Simulation summary

DFT (PBE) gives Ru2RhAl3 (space group #164) a volume of 13.5 Å³ per atom.

In the lab, MgSiP2 (I-42d) shows a volume of 20.65 Å³/atom (diffraction). MACE-MPA-0 (machine-learned potential) gives chalcopyrite MgSiP2 (space group #122) a volume of 21.2 Å³ per atom.